At the r2SCAN level, orthorhombic Mn3V2O8 shows an enthalpy of formation of -2.37 eV/atom.
At the GW (G0W0@r²SCAN) level, tialite (Al2TiO5) shows a calculated band gap of 5.73 eV.
According to r2SCAN, the (111) surface of CaIrIn4 [Pmma] has a WF of 3.75 eV.
According to r2SCAN, 211 MAX phase V2AlC has a hyperbolic bandwidth of 0.00 eV, a C* of 5, a CIELAB L* of 73, an a* value of -3, a b* (yellowness/blueness) of -4 and a plasma energy (minimum over polarisation directions) of 2.21 eV.
Experiment gives Ta4BTe8 (Pbam) a volume of 25.30 Å³/atom (diffraction). At the r²SCAN+rVV10 level, orthorhombic Ta4BTe8 [Pbam] shows a volume per atom of 26.3 Å³/atom.
According to r2SCAN, an orthorhombic Sr2CuGeSi2(012) slab [Fmmm] has a surface energy per unit area of 0.92 J/m^2.
According to Boltzmann equation in r²SCAN+U, NiV2O6 [C2/c] has an off-diagonal share of the phonon thermal conductivity at 300 K in an r2SCAN+U BTE calculation of 16.00 % and an average frequency-normalised phonon broadening at 300 K from r2SCAN+U Boltzmann transport calculations of 3.00 %.
According to r²SCAN, from the Fermi surface, SrAl3 [P63/mmc] has a mean plasma frequency of 3.99 eV.